CaGa2Al2 in P4/nmm by DFT (r2SCAN) -> unit-cell edge length a 4.307 Å, c 10.80 Å, calculated density 3.871 g/cm3, average nearest-neighbor distance 2.689 Å, minimum atomic pair distance r_min 2.481 Å
YHf2Rh3 in P4/mmm by DFT (r2SCAN) -> unit-cell edge length a 3.236 Å, c 10.45 Å, calculated density 11.45 g/cm3, average nearest-neighbor distance 2.797 Å, mean separation ⟨d⟩ between hafnium and its 8 closest neighbors 2.774 Å
ScFe8Al3 in P3m1 by DFT (r2SCAN) -> unit-cell edge length a 4.857 Å, c 7.848 Å
A15 V3Ir in Pm-3n, point defect Rh_Ir, sublattice concentration 1/8 by DFT (r2SCAN) -> unit-cell edge length a 4.755 Å, ⟨d⟩ from the doped site to its 12 NNs 2.662 Å, relative variation of the volume per atom -0.065 %
CoIn6 in P4/mmm, point defect Mg_In (site 2 of 3), sublattice concentration 1/24 by DFT (r2SCAN) -> unit-cell edge length a 4.455 Å, c 8.060 Å, ⟨d⟩ from the doped site to its 12 NNs 3.256 Å, relative variation of the volume per atom -1.073 %
InAl5Sb6 in P3m1 by DFT (r2SCAN) -> unit-cell edge length a 4.413 Å, c 21.61 Å
Ba2IrPt3Ge4 in P-4m2 by DFT (r2SCAN) -> unit-cell edge length a 4.416 Å, c 10.61 Å
BaCa2Mg2In2 in R-3m, point defect Ge_In, sublattice concentration 1/8 by DFT (r2SCAN) -> unit-cell edge length a 5.097 Å, c 30.29 Å, ⟨d⟩ from the doped site to its 3 NNs 2.918 Å, relative variation of the volume per atom -2.119 %
Al2PAs in R-3m, point defect Sb_As, 25% Sb-doped by DFT (r2SCAN) -> unit-cell edge length a 3.649 Å, c 37.08 Å, ⟨d⟩ from the doped site to its 6 NNs 2.944 Å, relative variation of the volume per atom 4.107 %
In2Ga2PAs3 in C2 by DFT (r2SCAN) -> unit-cell edge length a 12.95 Å, length of lattice vector b 5.850 Å, c 5.848 Å
NbVNi in Amm2, point defect Ta_V (site 1 of 3), sublattice concentration 1/12 by DFT (r2SCAN) -> unit-cell edge length a 8.073 Å, length of lattice vector b 4.896 Å, c 8.497 Å, ⟨d⟩ from the doped site to its 6 NNs 2.532 Å, relative variation of the volume per atom 1.144 %
Co3Ni5 in Cmmm, point defect Au_Ni (site 3 of 3), sublattice concentration 1/20 by DFT (PBEsol) -> unit-cell edge length a 6.943 Å, length of lattice vector b 7.063 Å, c 3.466 Å, ⟨d⟩ from the doped site to its 12 NNs 2.536 Å, relative variation of the volume per atom 2.150 %
PdSi3P2 in P1 by DFT (r2SCAN) -> unit-cell edge length a 4.847 Å, length of lattice vector b 5.541 Å, c 8.094 Å
SrSn2Ge2, slab model of the (11-20) surface, ~10 Å thick, indexed on the ordered crystal's axes by DFT (PBEsol) -> unit-cell edge length a 6.844 Å, length of lattice vector b 8.289 Å, average nearest-neighbor distance 2.842 Å, thickness excluding van der Waals radii 7.320 Å
Ta2FeB2 in P4/mbm by DFT (PBEsol) -> unit-cell edge length a 5.812 Å, c 3.258 Å [measured: a = 5.862, c = 3.276 Å (powder X-ray diffraction refinement)]
IrO2 in P42/mnm, Ru substituting for Ir, 1 in 8 by DFT (r2SCAN) -> unit-cell edge length a 4.504 Å, c 3.170 Å, ⟨d⟩ from the doped site to its 6 NNs 1.975 Å, relative variation of the volume per atom -0.394 %